First-principles data

Within vdW-DF3-opt1, BP (P63/mmc) is found to have a volume of 17.3 Å³ per atom. When BP (F-43m) is measured, the volume is 11.77 Å³/atom (diffraction).

Within r2SCAN, ZrTiTe4 (P2/m) (at 1.5 GPa) is found to have a density of states within about 0.2 eV of the Fermi level of 0.323 states/eV per atom.